First-principles data

With rigid-ion Morse (force field), we obtain for Ba3Si2GeO9 (space group R-3m) a bulk modulus of 138 GPa.

Calculations on the (1 1 0) face of Mg2RhAu (space group P4/mmm) (11.4 Å film) with r2SCAN yield a density of states within about 0.2 eV of the Fermi energy of 0.336 states/eV per atom.

With r²SCAN+rVV10, we obtain for a two-dimensional crystal of 1T-CrTe2 (3 layers) a density of states within about 0.2 eV of the Fermi energy of 0.441 states/eV per atom, a spin polarization ratio near the Fermi energy of 38.99 % and a max. atomic spin moment ms of 3.068 μ_B.

Calculations on a neutral O interstitial in GeO2 (space group Pna21) (24-atom cell) with DD-RSH-CAM yield a calculated widest band gap in the vicinity of the Fermi level of 7.565 eV and a calculated energy of the lowest unoccupied state relative to the highest occupied state of 7.565 eV. Experiment gives undoped GeO2 (rutile, P42/mnm) a band gap of 4.6 eV (single crystal, spectroscopic ellipsometry).

Calculations on the neutral point defect v(Si) (site 2 of 4) in ordered Sn0.0625Si0.4375Ge0.5 (space group P-42m) (32-atom cell) with TASK yield a calculated energy of the lowest unoccupied state relative to the highest occupied state of 0.000 eV.

Calculations on a two-dimensional crystal of BSe (space group Fmm2) (1 layer) with r²SCAN+D3(BJ) yield a cleavage energy Ecl of 0.3 J/m².

With r2SCAN, we obtain for the neutral point defect Li(i) in ordered Mg0.125Cd0.875Se0.75Te0.25 (space group C2) (32-atom cell, from the pure elements) an E_form of 0.0 eV.

With r2SCAN, we obtain for the (1 0 1) face of ScHf4Zn5 (space group P4/mmm) (9.6 Å film) a work function of 3.9 eV.

Calculations on the (10-11) face of SrLa2 (space group P-3m1) (12.4 Å film) with vdW-DF-C09 yield a density of states within about 0.2 eV of the Fermi energy of 1.506 states/eV per atom.

With r2SCAN, we obtain for S substituting for O in CsRb2IrO4 (space group I-4m2) (1 in 16) a lattice parameter along the a axis of 6.716 Å, a length of lattice vector c of 7.815 Å, a mean dopant–nearest-neighbour distance of 2.281 Å and a per-atom volume change ΔV/V0 of 5.079 %.

With rVV10, we obtain for the point defect In(Pb) (5-fold site) in Pb3CdS4 (space group Imm2) (1 in 9) (remark: doubtful: the moment doesn't fit the electron count, so bands are partly filled on this k-mesh) a total magnetization of the cell of 0.706 μ_B and a max. atomic spin moment ms of 0.138 μ_B.

Calculations on a neutral Mn interstitial in AgMnTiS4 (space group Imma) (28-atom cell) with r2SCAN yield a density of states within about 0.4 eV of the Fermi energy of 0.340 states/eV per atom, a spin polarization ratio near the Fermi energy of -10.31 %, a total magnetization of the cell of 4.852 μ_B and a max. atomic spin moment ms of 4.104 μ_B.

With r2SCAN, we obtain for a neutral O interstitial in Pd7Cu3 (space group C2/m) (30-atom cell) a largest atomic shift in the host crystal of 0.266 Å.

Calculations on the (110) surface of CaZr4Zn5 (space group P4/mmm) (7.1 Å film) with vdW-DF-C09 yield a work function of 3.2 eV.

With OFR2, we obtain for Rh substituting for Ni in B20 NiSi (space group P213) (1 in 16) a density of states within about 0.4 eV of the Fermi energy of 0.342 states/eV per atom.

Calculations on Ti6Mo2Al3Co (space group Cmmm) with PET-OMat-S (machine-learned potential) yield an enthalpy of formation of -0.3 eV per atom.

With PBEsol, we obtain for a (110) film of Au5CuBi4 (about 12 Å thick) a density of states within about 0.2 eV of the Fermi energy of 0.496 states/eV per atom.

With r2SCAN, we obtain for the point defect Pd(Ge) in perovskite ZnGeO3 (space group Pnma) (1 in 8) an energy of substitution of 4.1 eV.

Calculations on the (0 1 0) face of SbAlTe3 (space group P21/m) (4.0 Å film) with HSE06 (remark: doubtful: it includes the strain energy of another functional's geometry) yield a specific surface energy of 0.1 J/m².

With HSE06, we obtain for the (1 0 0) face of YRh2Zn2 (space group P4/mbm) (18.0 Å film) a work function of 4.3 eV.

Calculations on the (100) surface of TaRuRhGe (space group I-4m2) (8.0 Å film) with r2SCAN yield a work function of 4.6 eV.

With PBEsol, we obtain for Pd6SnTe2 (space group P-62m) an enthalpy of formation of -0.4 eV per atom.

With PBEsol, we obtain for MgPt2Zn2Ga2 (space group R-3m) (remark: without LO-TO splitting) a highest phonon wavenumber at q = 0 (without LO–TO splitting) of 282 cm⁻¹.

Calculations on a neutral Fe vacancy (next to 3 Fe and 7 Ga) in ZrFe5Ga7 (space group Cm) (26-atom cell) with HSE06 yield a density of states within about 0.4 eV of the Fermi energy of 0.301 states/eV per atom, a spin polarization ratio near the Fermi energy of -21.42 %, a total magnetization of the cell of 22.87 μ_B and a max. atomic spin moment ms of 3.016 μ_B.